compound	space group	theory	result	lab value
Sc<sub>2</sub>TlP	No. 166	hybrid DFT (HSE06)	density 6.15 g/cm3; decomposition energy (negative if stable) -16 meV/atom	-
spinel mercury thioindate	-	hybrid DFT (HSE06)	calculated energy gap 1.5 eV	band gap = 1.67 eV (10 K, optical transmission)